C11H7Cl2NS (P21): calculated and measured properties

### Volume
| source | value | notes |
|---|---|---|
| r2SCAN+rVV10 | 11.59 Å³/atom | calculated |
| measured | 12.53 Å³/atom | 294 K, diffraction |